Simulation summary

According to DFT-HSE06, gallium sesquiselenide (Ga2Se3) in Cmc21 has a calculated least direct gap of 1.16 eV and a calculated band gap with spin-orbit coupling of 1.12 eV. Experiment gives Ga2Se3 (phase not stated) a band gap of 1.9 eV. Experiment gives Ga2Se3 (α, sphalerite, F-43m) a smallest direct gap of 2.1 eV.

According to DFT-HSE06, wurtsalt ZnZrN2 in P3m1 has a calculated least direct gap of 3.94 eV.

At the DFT-HSE06 level, SiB2O5 in C2221 shows a calculated least direct gap of 7.61 eV.

According to DFT-r2SCAN, CaV4O11 in C2/m has a calculated least direct gap of 1.79 eV.

According to HSE06+D3, Sn(OH)N in Cmc21 has a calculated least direct gap of 2.04 eV, a density of 5.89 g/cm³ and an energy above competing phases of 197 meV/atom.

According to DFT-HSE06, LaBiThO2 in I4mm has a calculated least direct gap of 1.05 eV, a density of 9.36 g/cm³ and an energy above competing phases of 73 meV/atom.

At the DFT-HSE06 level, Ba7Sr2Al6O18 in Pnnm shows a calculated least direct gap of 5.36 eV.

At the DFT-HSE06 level, Sm3Au3Bi4 in I-43d (remark: 4f levels left out) shows a calculated least direct gap of 0.82 eV.

According to DFT-HSE06, LaNiAsO6 in P-6c2 has a calculated least direct gap of 3.22 eV.

At the DFT-HSE06 level, LiBa4Ge2ON5 in P-1 shows a calculated least direct gap of 3.06 eV.

According to B3LYP, Hg3SnO2F6 in R-3m has a calculated least direct gap of 2.36 eV, a calculated band gap with spin-orbit coupling of 2.34 eV, a density of 7.36 g/cm³ and an energy above competing phases of 64 meV/atom.

According to DFT-HSE06, MgZn2S3 in I-4m2 has a calculated least direct gap of 3.71 eV.

At the DFT-HSE06 level, Y3Ag2AuTe6 in P31m shows a calculated least direct gap of 2.04 eV, a density of 6.33 g/cm³ and an energy above competing phases of 36 meV/atom.

At the DFT-HSE06 level, half-Heusler NbCoGe shows a calculated least direct gap of 2.00 eV.

At the DFT-HSE06 level, WSiP3 in P3m1 shows a calculated least direct gap of 0.74 eV.

At the DFT-HSE06 level, BEL (La2Be2O5) in C2/c shows a calculated least direct gap of 5.70 eV and a calculated band gap with spin-orbit coupling of 5.67 eV.

According to DFT-HSE06, BiSbTe4 in P3m1 has a calculated least direct gap of 0.67 eV.

At the r2SCANh level, Pb4La4Ti7O24 in R3 shows a calculated least direct gap of 3.46 eV and a density of 7.10 g/cm³.

At the DFT-HSE06 level, NaGeTe2 in P2/c shows a calculated least direct gap of 1.51 eV.

At the r2SCAN+U level, Cu3Ta2O8 in P-1 shows a calculated least direct gap of 1.96 eV.

At the DFT-HSE06 level, Mg2AlSbN4 in I-4 shows a calculated least direct gap of 3.31 eV and a calculated band gap with spin-orbit coupling of 3.31 eV.

At the DFT-r2SCAN level, sodium metaphosphate (NaPO3) in P21/c shows a calculated least direct gap of 6.20 eV.

According to DFT-HSE06, zeta-V2O5 in C2/m has a calculated least direct gap of 3.24 eV. Experiment gives V2O5 (Pmmn) a smallest direct gap of 2.3 eV (powder, diffuse reflectance).

At the DFT-HSE06 level, MgPa2O6 in Immm shows a calculated least direct gap of 4.48 eV, a density of 8.83 g/cm³ and an energy above competing phases of -8 meV/atom.

According to HSE06+D3, AlSb in F-43m has a calculated least direct gap of 2.63 eV, a calculated band gap with spin-orbit coupling of 1.48 eV, a density of 4.38 g/cm³ and an energy above competing phases of -179 meV/atom. In the lab, AlSb (F-43m) shows a smallest direct gap of 2.22 eV (zincblende, 298 K, electroreflectance), a band gap of 1.6 eV (300 K) and a density of 4.26 g/cm³ (cubic, 298 K).

According to DFT-HSE06, Tl2In10Sn3Te19 in C2 has a calculated least direct gap of 1.49 eV.

According to DFT-HSE06, MnSi3P5 in P1 has a calculated least direct gap of 1.85 eV.

According to DFT-HSE06, Pd3GeO8 in R-3m has a calculated least direct gap of 3.05 eV.

At the DFT-HSE06 level, ordered GaSb0.5P0.5 in I-42d shows a calculated least direct gap of 1.58 eV, a density of 5.01 g/cm³ and an energy above competing phases of 39 meV/atom.

According to DFT-r2SCAN, chalcopyrite lithium aluminum ditelluride has a calculated least direct gap of 2.78 eV and a calculated band gap with spin-orbit coupling of 2.56 eV.

At the DFT-HSE06 level, pyrochlore praseodymium stannate (remark: 4f levels left out) shows a calculated least direct gap of 4.46 eV.

At the DFT-r2SCAN level, YCrMoO6 in P1 shows a calculated least direct gap of 1.04 eV.